Computed values

MACE-MPA-0 (machine-learned potential) predicts that trigonal InAl3P3Sb [P3m1] has a Voigt–Reuss–Hill shear modulus of 32.40 GPa, a Young's modulus (Voigt–Reuss–Hill average) of 84.70 GPa, a C11 of 115.5 GPa, a C12 of 55.98 GPa, a C13 of 44.92 GPa and a C33 of 136.2 GPa.
PET-MAD-S 1.6 (machine-learned potential) predicts that triclinic strontium hafnium selenide (SrHfSe3) [P-1] has a lowest zone-center optical phonon frequency (negative if imaginary) of 39.78 cm^-1.
DFT (r2SCAN) gives tetragonal ScHfTaO6 [P42nm] (remark: doubtful) a CBM effective mass of 1.56 m_0.
DFT-PBEsol predicts that rhombohedral Ba2Au3 [R-3m] has a lowest zone-center optical phonon frequency (negative if imaginary) of 39.86 cm^-1, a ρph(300 K) in the ab plane of 33.23 micro-ohm cm, a phonon resistivity ρph parallel to c at T = 300 K of 36.84 micro-ohm cm, an EPC constant λ of 0.385 and an electron MFP at 300 K of 6.837 nm.
DFT (r2SCAN) predicts that tetragonal Ru3CdSiGe [I4/mmm] has a V/N of 14 Å³/atom.
hybrid DFT (HSE06) gives BaAl2As2 [R-3m] (remark: doubtful) a calculated E_gap of 0.2 eV.
AM05 gives orthorhombic InCu [Pmma] a DOS near EF (about ±0.2 eV) of 0.270 states/eV per atom and an average band velocity magnitude at EF of 9.858 10⁵ m/s.
DFT (r2SCAN) gives monoclinic Ga4PN3 [Cm] a mass density of 5.440 g/cm^3, an average nearest-neighbour interatomic distance of 2.013 Å, an a of 12.43 Å, a lattice constant b of 3.357 Å, a unit-cell edge length c of 5.809 Å and an interaxial angle β in the conventional cell of 117.6 degrees.
Experiment gives YbAgSb (Pnma) a volume of 24.57 Å³/atom (diffraction). hybrid DFT (HSE06) predicts that YbAgSb [F-43m] has a V/N of 27 Å³/atom.
HISS gives trigonal MoPt2Au2 [P-3m1] (+1% uniaxial strain along [1-100]) a calculated E_gap of 0.0 eV.
DFT-PBEsol predicts that rhombohedral Ni2Ge2STe3 [R3m] (remark: without LO-TO splitting) has a maximum zone-center phonon frequency (no LO-TO splitting) of 251 cm^-1.
hybrid DFT (HSE06) predicts that trigonal Zr3S2Se4 [P3m1] has a calculated E_gap of 1.0 eV.
hybrid DFT (HSE06) predicts that hexagonal MnGa2In6 [P-62m] has a calculated E_gap of 0.0 eV.
DFT (r2SCAN) predicts that MgZn3STe3 [Amm2] has an a of 4.261 Å, a lattice constant b of 8.529 Å, a unit-cell edge length c of 12.07 Å, a mass density of 4.811 g/cm^3 and an average nearest-neighbour interatomic distance of 2.549 Å.
revM11 predicts that SnSi5 [P2/m] (on the lattice of GeSi5) has a calculated E_gap of 4.1 eV.
DFT (r2SCAN) predicts that D03 triiron aluminide (+2.4% biaxial strain in the (111) plane) has a V/N of 13 Å³/atom.